DFT results

Hg2CsBr5 in P21/m, no. 11 by r²SCAN+rVV10 -> heat of formation -0.95 eV atom⁻¹
Co8O19P4Cl in P1, no. 1 by r²SCAN+U -> heat of formation -1.81 eV atom⁻¹
LuOCl in Pmmn, no. 59 by r²SCAN+rVV10 -> heat of formation -3.37 eV atom⁻¹; vs lab value: LuOCl (R-3m): formation enthalpy = -981 kJ/mol (powder, 298 K, oxide melt drop solution calorimetry)
AgI in P63/mmc by r²SCAN+D4 -> heat of formation -0.17 eV atom⁻¹; vs lab value: AgI (hexagonal, P63mc): formation enthalpy = -62 kJ/mol (298 K)
ZrU3N4Te2 in P4/mmm, no. 123 by r²SCAN -> heat of formation -1.65 eV atom⁻¹
Ni2Pd3Au2O8 in P-1 by r²SCAN+U -> heat of formation -0.61 eV atom⁻¹
Hf5Si3 in P63/mcm, no. 193 by r²SCAN -> heat of formation -0.79 eV atom⁻¹; vs lab value: formation enthalpy = -133.5 kcal/mol (298 K)
LiHSO4 in P1, no. 1 by r²SCAN+rVV10 -> heat of formation -1.63 eV atom⁻¹; vs lab value: LiHSO4 (P21/c): formation enthalpy = -1143 kJ/mol